Calculated properties

1. FeH2InS4 [Pm]: DFT (PBEsol) V/N 16.4 Å3/atom
2. ReS4Zr [P-6m2], +0.5% biaxial strain in the (0001) plane: LDA+SOC density of states within about 0.2 eV of the Fermi energy 0.592 states/eV per atom
3. Al2GaInN4 [Pm], +0.75% uniaxial strain along [100]: DFT (PBEsol) energy difference ΔE with respect to the unstrained lattice 0.594 meV atom⁻¹, axial stress under uniaxial loading (tensile positive) 2.259 GPa
4. AgCuAl2 [Cm]: SevenNet-0 (machine-learned potential) Hill-averaged shear modulus GH 17.99 GPa, Young's modulus (Voigt–Reuss–Hill average) 51.19 GPa, νH 0.423, longitudinal wave speed cL in a polycrystal 4.671 km s⁻¹, shear sound speed (polycrystalline) 1.709 km s⁻¹, Debye temperature ΘD from the average sound velocity 233.3 K
5. CMnOSi [Cm], -0.75% biaxial strain in the (001) plane: DFT (PBE) V/N 11.2 Å3/atom
6. Al2NP [R3m], +1.12% shear strain between [0001] and [1-100]: PBEsol+D3(BJ) calculated band gap 0.00 eV
7. MgZn2O3 [Cm]: DFT (PBEsol) shortest interatomic distance involving Zn 1.971 Å
8. Al4GaP5 [Imm2], -0.5% uniaxial strain along [010]: DFT (LDA) calculated band gap 1.40 eV
9. MoSe4W [P-6m2], -2.25% uniaxial strain along [0001], other dimensions held: PBE+D3(BJ) calculated minimum direct band gap 1.311 eV; vs experiment: unstrained MoSe4W (alloy, P63/mmc): smallest direct gap 1.6 eV (80 K, reflectance)
10. MgO2Zn [R3m]: DFT (r2SCAN) electron effective mass m* 0.29 m₀
11. O4SiTi [P2], +3% uniaxial strain along [001]: hybrid DFT (HSE06) calculated minimum direct band gap 5.714 eV
12. SSe3Ta2 [P3m1]: LDA (VWN) density of states within about 0.2 eV of the Fermi energy 0.781 states/eV per atom
13. CLi [Immm], +3% biaxial strain in the (001) plane: PBE+D3(BJ) energy difference ΔE with respect to the unstrained lattice 8.255 meV atom⁻¹, direction-averaged in-plane stress σip (positive for tension) 3.651 GPa
14. HfS8W3 [P-6m2]: PBE+D3(BJ) E_f -1.03 eV per atom
15. FeRu [P4/mmm], +0.5% uniaxial strain along [100]: SevenNet-l3i5 (machine-learned potential) V/N 12.3 Å3/atom
16. MoSe8W3 [P-6m2], +3% uniaxial strain along [11-20], other dimensions held: HSE06@PBE calculated minimum direct band gap 1.748 eV